- MgPd4As2 [P42/mnm]: r2SCAN atomic volume 16.8 Å³/atom
- AgCd2GaS4 [Pmn21]: r²SCAN+rVV10 atomic volume 23.1 Å³/atom [measured: volume = 23.30 Å³/atom (293 K, diffraction)]